Computed values

ordered Ga0.5Al0.5N [Pmc21], under uniaxial strain of -1% in the [010] direction by r2SCAN meta-GGA (remark: without LO-TO splitting) → maximum zone-center phonon frequency (no LO-TO splitting) 738 cm-1
SnCaHf2O6 [Amm2] by SevenNet-l3i5 (machine-learned potential) (remark: without LO-TO splitting) → maximum zone-center phonon frequency (no LO-TO splitting) 737 cm-1
TaSi2 [I4/mmm] by SevenNet-0 (machine-learned potential) (remark: without LO-TO splitting) → maximum zone-center phonon frequency (no LO-TO splitting) 279 cm-1
InYO3 [P3m1] by MACE-MPA-0+D3(BJ) (machine-learned potential) (remark: without LO-TO splitting) → maximum zone-center phonon frequency (no LO-TO splitting) 490 cm-1; vs experiment: InYO3 (P63cm): highest zone-centre phonon 611 cm⁻¹ (powder, 295 K, Raman)
InTe (indium monotelluride) [P63/mmc] by PBE+D3(BJ) (remark: without LO-TO splitting) → maximum zone-center phonon frequency (no LO-TO splitting) 203 cm-1
Fe4Ni [I4/mmm] by PET-OMat-S (machine-learned potential) (remark: without LO-TO splitting) → maximum zone-center phonon frequency (no LO-TO splitting) 297 cm-1
ScPb2BiO6 [Fm-3m] by MACE-MPA-0 (machine-learned potential) (remark: without LO-TO splitting) → maximum zone-center phonon frequency (no LO-TO splitting) 744 cm-1
ordered Cd0.2Mg0.8O [I-4m2] by PET-OMat-S (machine-learned potential) (remark: without LO-TO splitting) → maximum zone-center phonon frequency (no LO-TO splitting) 626 cm-1
La2YLuO6 [Pm] by DFT (PBE) (remark: without LO-TO splitting) → maximum zone-center phonon frequency (no LO-TO splitting) 532 cm-1
Cd7Sn [P4/mmm] by MACE-MPA-0 (machine-learned potential) (remark: without LO-TO splitting) → maximum zone-center phonon frequency (no LO-TO splitting) 107 cm-1
CaTlGaN2 [Cm] by PET-OMat-S (machine-learned potential) (remark: without LO-TO splitting) → maximum zone-center phonon frequency (no LO-TO splitting) 490 cm-1
wurtzite magnesium oxide, shear strain of +1.8% between the [1-100] and [0001] directions by DFT (PBE) (remark: without LO-TO splitting) → maximum zone-center phonon frequency (no LO-TO splitting) 522 cm-1; vs experiment: unstrained MgO (rocksalt, Fm-3m): highest zone-centre phonon 396.5 cm⁻¹ (single crystal, 295 K, infrared reflectance)
half-Heusler ZrCoBi by DFT (PBE) (remark: without LO-TO splitting) → maximum zone-center phonon frequency (no LO-TO splitting) 213 cm-1
HfZr2Cr [Pmmm] by MACE-MPA-0 (machine-learned potential) (remark: without LO-TO splitting) → maximum zone-center phonon frequency (no LO-TO splitting) 137 cm-1
TlBiS2 [R-3m] by PET-OMat-S (machine-learned potential) (remark: without LO-TO splitting) → maximum zone-center phonon frequency (no LO-TO splitting) 236 cm-1
NbWAl6 [P4/mmm] by PET-MAD-S 1.6 (machine-learned potential) (remark: without LO-TO splitting) → maximum zone-center phonon frequency (no LO-TO splitting) 375 cm-1
LiCuS [F-43m], at 12 GPa by DFT (PBEsol) (remark: without LO-TO splitting) → maximum zone-center phonon frequency (no LO-TO splitting) 470 cm-1
spinel CdCr2S4 [Fd-3m], +1% biaxial strain in the (001) plane by PET-OMat-S (machine-learned potential) (remark: without LO-TO splitting) → maximum zone-center phonon frequency (no LO-TO splitting) 367 cm-1; vs experiment: unstrained CdCr2S4 (cubic spinel, Fd-3m): highest zone-centre phonon 396 cm⁻¹ (single crystal, Raman scattering)
cubic perovskite potassium nickel trifluoride by DFT (PBE) (remark: doubtful; without LO-TO splitting) → maximum zone-center phonon frequency (no LO-TO splitting) 416 cm-1; vs experiment: highest zone-centre phonon 447.5 cm⁻¹ (infrared reflectivity fit)
CoHfF6 [Fm-3m] by PET-OMat-S (machine-learned potential) (remark: without LO-TO splitting) → maximum zone-center phonon frequency (no LO-TO splitting) 655 cm-1
CsGaOSe [Pmm2] by MACE-MPA-0 (machine-learned potential) (remark: without LO-TO splitting) → maximum zone-center phonon frequency (no LO-TO splitting) 384 cm-1
ZnAl2O4 (zinc aluminate), freestanding sheet by MACE-MPA-0 (machine-learned potential) (remark: without LO-TO splitting) → maximum zone-center phonon frequency (no LO-TO splitting) 808 cm-1
ScIn2GaO6 [R3] by SevenNet-l3i5 (machine-learned potential) (remark: without LO-TO splitting) → maximum zone-center phonon frequency (no LO-TO splitting) 598 cm-1
RuCo2Si6 [Immm] by PET-OMat-S (machine-learned potential) (remark: without LO-TO splitting) → maximum zone-center phonon frequency (no LO-TO splitting) 358 cm-1
ordered AlSb0.25As0.75 [Amm2] by DFT (PBEsol) (remark: without LO-TO splitting) → maximum zone-center phonon frequency (no LO-TO splitting) 371 cm-1
2H-aluminum phosphide by GFN1-xTB (tight binding) (remark: without LO-TO splitting) → maximum zone-center phonon frequency (no LO-TO splitting) 372 cm-1
Y2InN3 [P-3m1] by DFT (PBEsol) (remark: without LO-TO splitting) → maximum zone-center phonon frequency (no LO-TO splitting) 561 cm-1
Sr2ZrSnO6 [C2/m] by MACE-MPA-0 (machine-learned potential) (remark: without LO-TO splitting) → maximum zone-center phonon frequency (no LO-TO splitting) 716 cm-1
Pb3C2Ge [Cm] by PET-OMat-S (machine-learned potential) (remark: without LO-TO splitting) → maximum zone-center phonon frequency (no LO-TO splitting) 452 cm-1
CaPd2As2 [I4/mmm] by PET-OMat-S (machine-learned potential) (remark: without LO-TO splitting) → maximum zone-center phonon frequency (no LO-TO splitting) 229 cm-1
ordered Hf0.4Zr0.6O2 [R-3m] by SevenNet-0+D3(BJ) (machine-learned potential) (remark: without LO-TO splitting) → maximum zone-center phonon frequency (no LO-TO splitting) 608 cm-1
Ba2TiSnO6 [Fm-3m] by rigid-ion Morse (force field) (remark: without LO-TO splitting) → maximum zone-center phonon frequency (no LO-TO splitting) 797 cm-1